Si2CGe (P3m1), (11-20) surface, 3.5 Å film by rev-vdW-DF2 -> conduction band minimum below the vacuum level 4.58 eV
GaS (R-3m), sheet, 2 layers by PBE+D3 -> calculated bandgap energy 2.19 eV; vs lab value: GaS (3-layer polytype, R-3m): band gap = 2.55 eV (film, room-temperature photoluminescence)
Al$_2$CoRh (No. 123), (110) face, 8.3 Å thick layer by GGA-PBE -> work function 4.84 eV
ordered In$_{0.75}$Ga$_{0.25}$Te (No. 121) by HSEsol -> calculated minimum vertical band gap 0.282 eV
Br$_2$Cl$_4$CsRbSn (No. 119) by GGA-PBE -> crystallographic density D$_x$ 3.404 g/cm³, mean distance to the closest neighbouring atom 2.809 Å, lattice parameter along the a axis 7.654 Å, unit cell dimension c 10.64 Å, mean nearest-neighbor distance d$_{NN}$(Br) 2.633 Å, mean nearest-neighbor distance d$_{NN}$(Cl) 2.482 Å
AlGa$_2$InO$_8$Zn$_2$ (No. 6) by PBE+D3(BJ) (remark: doubtful: it includes the strain energy of another functional's geometry) -> ΔH$_{mix}$ relative to InGaZnO$_4$ (R3m) and AlGaZnO$_4$ (R3m) -7.269 meV atom⁻¹
HfSiC2 (R3m), Sb substituting for Si, under +2.25% of biaxial strain in the (0001) plane (on the ordered crystal's own axes), 1 in 7 by GGA-PBE -> largest single-site spin moment (m$_{max}$) 0.080 μB
Ti2SiGe (C2/m) by GGA-PBEsol -> lattice parameter along the a axis 8.386 Å, cell parameter along the b axis 3.627 Å, unit cell dimension c 4.382 Å, crystallographic density D$_x$ 5.473 g/cm³, mean distance to the closest neighbouring atom 2.603 Å, β (conventional cell) 116.6 °
FeLiO$_3$Sr (No. 10), O-site F (site 4 of 4), doped with 8.33% fluorine by GGA-PBEsol -> DOS within ~0.4 eV of E$_F$ 0.298 states/eV per atom, spin polarisation in the vicinity of the Fermi level -92.08 %, cell spin magnetic moment 11 μB, largest single-site spin moment (m$_{max}$) 2.408 μB
AsSe$_5$TiTl (No. 2) by PBE0 -> calculated bandgap energy 2.29 eV
NiSi$_2$Ti (No. 59), (100) face, 5.8 Å thick layer by DFT-LDA -> work function 4.78 eV
MoTa (No. 65), (010) face, 9.3 Å thick layer by GGA-PBE -> E$_{surf}$ 2.50 J m⁻²
HfO$_4$Sn (No. 14), (001) face, 8.1 Å thick layer by PBE0@PBE -> calculated bandgap energy 4.63 eV
ordered Sb$_2$S$_{1.5}$Te$_{1.5}$ (No. 12), (010) face, 8.1 Å thick layer by DFT-LDA -> calculated bandgap energy 0.76 eV
Nb2AlC MAX phase (P63/mmc), B substituting for C, 1 in 8 by GGA-PBE -> DOS within ~0.4 eV of E$_F$ 0.355 states/eV per atom
Al$_2$GeO$_7$Si (No. 8) by r²SCAN -> lattice parameter along the a axis 6.348 Å, cell parameter along the b axis 7.811 Å, unit cell dimension c 4.915 Å, crystallographic density D$_x$ 3.861 g/cm³, mean distance to the closest neighbouring atom 1.696 Å, β (conventional cell) 109.8 °
IrO$_8$Pt$_2$Rh (No. 71) by optB86b-vdW -> DOS within ~0.4 eV of E$_F$ 0.575 states/eV per atom, spin polarisation in the vicinity of the Fermi level -0.15 %, largest single-site spin moment (m$_{max}$) 0.085 μB
CoPtNiAl3 (Amm2) by GGA-PBEsol -> DOS within ~0.2 eV of E$_F$ 0.537 states/eV per atom, spin polarisation in the vicinity of the Fermi level -14.86 %, largest single-site spin moment (m$_{max}$) 0.568 μB
corundum O$_3$V$_2$ (No. 167) by optB88-vdW (remark: doubtful) -> DOS within ~0.2 eV of E$_F$ 0.269 states/eV per atom, spin polarisation in the vicinity of the Fermi level 29.55 %
HfReSi (P31m), neutral Si vacancy (9-fold site), 27-atom cell, from the pure elements by GGA-PBEsol -> ΔE$_f$ 4.50 eV
trigonal Te, (0001) face, 6.0 Å thick layer by GGA-PBEsol -> mean distance to the closest neighbouring atom 3.022 Å, film thickness (nucleus to nucleus) 3.452 Å, shortest interatomic distance 3.022 Å
ordered Ta$_{0.4}$Nb$_{0.6}$N (No. 38), (010) face, 22.2 Å thick layer by GGA-PBE -> E$_{surf}$ 3.06 J m⁻²
Se$_8$Sn$_3$Ta (No. 12), nanosheet, 2L by rev-vdW-DF2 -> calculated bandgap energy 0.00 eV
rock-salt NZr, (001) face, 9.2 Å thick layer by optB88-vdW -> DOS within ~0.2 eV of E$_F$ 0.484 states/eV per atom